* ScCuO3 (R-3c): GGA-PBEsol electronic density of states near the Fermi level (within about 0.2 eV) 0.259 states/eV per atom
* Al3NAs2 (Imm2, orthorhombic): GGA-PBEsol electronic density of states near the Fermi level (within about 0.2 eV) 0.042 states/eV per atom
* Nb3Ni2 (P63/mmc, hexagonal): MS0 electronic density of states near the Fermi level (within about 0.2 eV) 1.102 states/eV per atom
* Cu2ZnVS4 (I-4), on the lattice of Cu2ZnSnS4: r²SCAN electronic density of states near the Fermi level (within about 0.2 eV) 0.338 states/eV per atom, spin polarisation of the electronic states near the Fermi level 99.81 %, largest local spin magnetic moment μ_spin 1.439 μB
* Ni4CuAl3 (Pmmm, orthorhombic): GGA-PBEsol (remark: doubtful: it relaxed to a cell whose proportions differ from the given one's by over 8%) electronic density of states near the Fermi level (within about 0.2 eV) 0.556 states/eV per atom
* SnTe2 (P63mc, hexagonal): v2-sregTM electronic density of states near the Fermi level (within about 0.2 eV) 0.346 states/eV per atom
* Sr2FeO3H (Immm): rMS-RPBEl electronic density of states near the Fermi level (within about 0.2 eV) 0.201 states/eV per atom, spin polarisation of the electronic states near the Fermi level -50.41 %, largest local spin magnetic moment μ_spin 2.002 μB
* La4PtSe3 (Cmmm, orthorhombic), +1% uniaxial strain along [010]: SCAN electronic density of states near the Fermi level (within about 0.2 eV) 0.662 states/eV per atom
* CaCu2As2 (P4/nmm, tetragonal): r²SCAN electronic density of states near the Fermi level (within about 0.2 eV) 0.279 states/eV per atom
* MgRePd6 (I4mm): r2SCAN+rVV10 electronic density of states near the Fermi level (within about 0.2 eV) 0.765 states/eV per atom
* MnFe2 (Cmcm, orthorhombic): HSE electronic density of states near the Fermi level (within about 0.2 eV) 0.750 states/eV per atom
* AgCo4Ni3 (P3m1, trigonal), -2.25% biaxial strain in the (0001) plane: HSE (remark: doubtful: the run may have ended in a false, metastable or unconverged electronic or spin state) electronic density of states near the Fermi level (within about 0.2 eV) 0.256 states/eV per atom, spin polarisation of the electronic states near the Fermi level -18.79 %, largest local spin magnetic moment μ_spin 2.143 μB
* MnFe3Pd (I4mm, tetragonal): LDA (VWN) electronic density of states near the Fermi level (within about 0.2 eV) 1.350 states/eV per atom, spin polarisation of the electronic states near the Fermi level -10.09 %, largest local spin magnetic moment μ_spin 2.961 μB
* Nb2PtCo3 (R-3m), +1% uniaxial strain along [1-100]: r²SCAN electronic density of states near the Fermi level (within about 0.2 eV) 1.397 states/eV per atom, E(ε) − E(0) 1.313 meV/atom, σ (uniaxial, tension positive) 3.179 GPa
* Mn4CoPtNi4 (P4/m, tetragonal): v2-sregTM (remark: not the ground state) electronic density of states near the Fermi level (within about 0.2 eV) 0.797 states/eV per atom, spin polarisation of the electronic states near the Fermi level 29.14 %, largest local spin magnetic moment μ_spin 3.193 μB
* Fe (Fm-3m, cubic): GGA-PBEsol electronic density of states near the Fermi level (within about 0.2 eV) 1.631 states/eV per atom, average band velocity magnitude at EF 3.772 10⁵ m/s, spin polarisation of the electronic states near the Fermi level -8.82 %, Hill shear modulus 188.6 GPa, Young's modulus (Voigt–Reuss–Hill average) 467.8 GPa, elastic stiffness constant C44 261.6 GPa; vs expt.: Fe (Im-3m): shear modulus 83 GPa (298 K); Fe (bcc, Im-3m): Young's modulus 200 GPa (298 K)
* L10 NiPt (P4/mmm, tetragonal), -1.2% biaxial strain in the (100) plane: r²SCAN electronic density of states near the Fermi level (within about 0.2 eV) 0.975 states/eV per atom, average band velocity magnitude at EF 4.192 10⁵ m/s, spin polarisation of the electronic states near the Fermi level -61.66 %, largest local spin magnetic moment μ_spin 0.934 μB, E(ε) − E(0) 4.390 meV/atom, average of the two in-plane principal stresses (tension taken as positive) -4.538 GPa; vs expt.: unstrained Ni0.5Pt0.5 (alloy, Fm-3m): ordered moment 0.28 μB (for Ni, magnetic diffuse neutron scattering)
* Hf2TaV3C4 (P-3m1, trigonal), on the lattice of Ti2TaV3C4: optB86b-vdW electronic density of states near the Fermi level (within about 0.2 eV) 0.490 states/eV per atom, spin polarisation of the electronic states near the Fermi level 9.67 %, largest local spin magnetic moment μ_spin 0.698 μB
* CoV2S6 (C2/m, monoclinic): rev-vdW-DF2 electronic density of states near the Fermi level (within about 0.2 eV) 0.730 states/eV per atom
* Ni2In3 (P-3m1), -2.4% uniaxial strain along [0001]: SCAN electronic density of states near the Fermi level (within about 0.2 eV) 0.320 states/eV per atom
* NbGeO4 (Cmmm), +2% biaxial strain in the (001) plane, other dimensions held: HSE electronic density of states near the Fermi level (within about 0.2 eV) 0.085 states/eV per atom
* ZrFeNi6 (P4/mmm, tetragonal): GGA-PBEsol electronic density of states near the Fermi level (within about 0.2 eV) 0.530 states/eV per atom, spin polarisation of the electronic states near the Fermi level -30.75 %, Hill shear modulus 90.19 GPa, Young's modulus (Voigt–Reuss–Hill average) 235.8 GPa, elastic stiffness constant C11 330.1 GPa, elastic stiffness constant C12 112.5 GPa
* Co3NiAl2 (Cm): r²SCAN electronic density of states near the Fermi level (within about 0.2 eV) 0.627 states/eV per atom, spin polarisation of the electronic states near the Fermi level -43.02 %, largest local spin magnetic moment μ_spin 1.646 μB
* CeBiTe (P4/nmm, tetragonal), -1.5% biaxial strain in the (100) plane: GGA-PBEsol (remark: doubtful) electronic density of states near the Fermi level (within about 0.2 eV) 3.119 states/eV per atom
* Mo4Ir (I4/m, tetragonal): r²SCAN electronic density of states near the Fermi level (within about 0.2 eV) 1.058 states/eV per atom, Hill shear modulus 84.66 GPa, Young's modulus (Voigt–Reuss–Hill average) 231.1 GPa, elastic stiffness constant C11 416.7 GPa, elastic stiffness constant C12 181.7 GPa, elastic stiffness constant C13 259.1 GPa
* InAlS2 (I4/mcm, tetragonal): rev-vdW-DF2 electronic density of states near the Fermi level (within about 0.2 eV) 0.078 states/eV per atom
* Sb2B2P3As (P3m1, trigonal): rSCAN electronic density of states near the Fermi level (within about 0.2 eV) 0.226 states/eV per atom
* KMn2F7 (Cmmm): TM electronic density of states near the Fermi level (within about 0.2 eV) 0.134 states/eV per atom, spin polarisation of the electronic states near the Fermi level 100 %, largest local spin magnetic moment μ_spin 3.707 μB
* Mg2Ir2Ga3 (C2/m, monoclinic): vdW-DF-C09 electronic density of states near the Fermi level (within about 0.2 eV) 0.372 states/eV per atom
* UPt2Sn (P63/mmc, hexagonal), +0.8% biaxial strain in the (0001) plane: BEEF-vdW electronic density of states near the Fermi level (within about 0.2 eV) 1.297 states/eV per atom, spin polarisation of the electronic states near the Fermi level 42.33 %, largest local spin magnetic moment μ_spin 2.157 μB
* Au3In (I4/mmm, tetragonal): GGA-PBEsol electronic density of states near the Fermi level (within about 0.2 eV) 0.309 states/eV per atom, average band velocity magnitude at EF 11.23 10⁵ m/s
* Sr2Rh2Pt (Immm, orthorhombic): r²SCAN electronic density of states near the Fermi level (within about 0.2 eV) 0.706 states/eV per atom